DFT results

crystal & symmetry & case & functional & remark & result & expt. \\
\hline
ZrTa5Ru6 & P2/m & - & r2SCAN meta-GGA & - & formation energy from the elements -0.42 eV atom⁻¹ & - \\
InGa3P2As2 & Cm & - & HSE06 hybrid DFT & - & m$_{e}$* 0.10 m0 & - \\
wurtz-stannite Ag$_{2}$CdSiS$_{4}$ & - & germanium substituting for silicon, 1/4 substitution & r2SCAN meta-GGA & - & cell parameter a 7.682 Å; lattice parameter b 7.058 Å; lattice constant c 6.619 Å; ⟨d$_{NN}$⟩ (dopant site, 4-fold coordination) 2.227 Å; volume change per atom 0.841 % & - \\
ScPtSn & P-62m & - & HSE06 hybrid DFT & - & electronic density of states near the Fermi level (within about 0.4 eV) 0.220 states/eV per atom & - \\
(001)-oriented LaScO$_{3}$ surface & P2$_{1}$/m & film thickness 19.2 Å & DFT-LDA & doubtful: it includes the strain energy of another functional's geometry & surface energy γ 0.69 J/m2 & - \\
Ba2CoB2O6 & C2/m & (100) surface, 12.5 Å film & r²SCAN+rVV10 & not the ground state & net magnetization 0.27 Bohr magnetons per atom & - \\
CsGaS$_{3}$ & P2$_{1}$/c & neutral interstitial gallium, 40-atom supercell & GW (G0W0 from r²SCAN) & doubtful & calculated maximum gap around the Fermi energy 1.859 eV & undoped CsGaS3 (P21/c): band gap = 2.78 eV (powder, optical absorption edge) \\
AuAgIn & P4/nmm & - & MACE-MPA-0 (machine-learned potential) & - & frequency of the lowest Γ-point optical mode (negative values denote imaginary frequencies) 38.06 1/cm & - \\
ScAg3Al2 & P63/mmc & Hf substituting for Sc, 1 in 6 & r²SCAN+SOC & - & electronic density of states near the Fermi level (within about 0.4 eV) 0.405 states/eV per atom & - \\
BaPt & P6$_{3}$/mmc & - & DFT (PBEsol) & doubtful: it includes the strain energy of another functional's geometry & formation energy from the elements -0.72 eV atom⁻¹ & - \\
6R-TaSe2 & R3m & Mg substituting for Ta (site 1 of 2), 1 in 8 & r²SCAN+D3(BJ) & - & energy of substitution 0.15 eV & - \\
(100)-oriented ZrTiAs$_{2}$Te$_{2}$ surface & Imm2 & film thickness 5.4 Å & TM & doubtful: it includes the strain energy of another functional's geometry & surface energy γ 1.13 J/m2 & - \\